With EAM (force field), we obtain for the (10-11) surface plane of trigonal Ag2Au [P-3m1, no. 164] (4.8 Å thick film) a surface energy of 0.91 J/m².
With PBEsol, we obtain for the (010) surface plane of orthorhombic VTiO4 [Cmmm, no. 65] (13.0 Å thick film) a surface energy of 0.40 J/m².
Measurements on Fe4NaSb12 (Im-3) find an ordered moment of 0.6 μB (filled skutterudite, powder, for Fe, 2 K, neutron diffraction). With PBEsol, we obtain for cubic Fe4NaSb12 [Im-3, no. 204] a density of states within about 0.4 eV of the Fermi level of 0.714 states/eV per atom, a spin polarisation near the Fermi level of -56.79 % and a largest spin moment on one atom of 0.746 μB.
With PBEsol, we obtain for orthorhombic GaInAl2Te4 [I222, no. 23] (remark: doubtful: the cell and its end members may not have kept one structure) an energy of mixing from In3GaTe4 and Al3GaTe4 in the I-42m structure of -42.34 meV/atom.
Calculations on the (010) surface plane of orthorhombic Ta2AsP [Imm2, no. 44] (8.6 Å thick film) with PBE yield a work function of 4.69 eV.
Calculations on the (110) surface of zinc-blende BP [F-43m] (6.4 Å film) with PBE yield a surface energy of 1.93 J/m².
With LDA, we obtain for the neutral antimony vacancy (next to 6 Te) in rhombohedral GeSb2SeTe3 [R3m, no. 160] (-1.5% biaxial epitaxial strain on (0001) (ordered-phase indexing), 28-atom simulation cell) a theoretical gap between filled and empty levels of 0.000 eV.
Calculations on a neutral lithium interstitial defect in trigonal ZnCuS2 [P3m1, no. 156] (biaxially strained by +2% in the (0001) plane, supercell of 36 atoms, pure-element chemical potentials) with PET-MAD-S 1.6 (machine-learned potential) yield a formation energy of -2.19 eV.
Measurements on Si (Ia-3) find a volume of 18.26 Å³/atom (diffraction). Calculations on cubic Si [Ia-3, no. 206] with optB86b-vdW yield a volume of 18.4 Å³ per atom.
Calculations on Li2CuMo2O8 [P-1] with PET-OMat-S (machine-learned potential) yield an elastic Debye temperature of 447.2 K.
Calculations on monoclinic SnGeTe2 [C2/m, no. 12] with PET-OMAD-S (machine-learned potential) yield a volume of 28.2 Å³ per atom.
With PBE, we obtain for the (11-20) surface of BeGeAs2 [R3m] (5.8 Å film) a mean distance to the nearest neighbour of 2.297 Å, a distance between the film's outermost nuclei of 4.320 Å and a shortest distance between two atoms of 2.200 Å.
With PBEsol, we obtain for a (001) film of Ta2NbGe4Si2 (about 13 Å thick (on the ordered crystal's own axes), with V for the outermost Ge) a density of states within about 0.2 eV of the Fermi level of 0.915 states/eV per atom, a spin polarisation near the Fermi level of -16.08 % and a largest spin moment on one atom of 0.628 μB.
With SevenNet-l3i5 (machine-learned potential), we obtain for the (0001) surface plane of ilmenite TiMgO3 (4.6 Å thick film) a surface energy of 1.03 J/m².
With PBEsol, we obtain for the neutral magnesium vacancy in trigonal Zn2MgCdS4 [P3m1, no. 156] (relative to the pure elements, supercell of 32 atoms) a formation energy of 5.59 eV.
Calculations on In8Ga4PNSb10 [P3m1] with PBE (remark: doubtful: it includes the strain energy of another functional's geometry) yield an energy of mixing from In4Ga2PSb5 and In4Ga2NSb5 in the P3m1 structure of 1.243 meV/atom.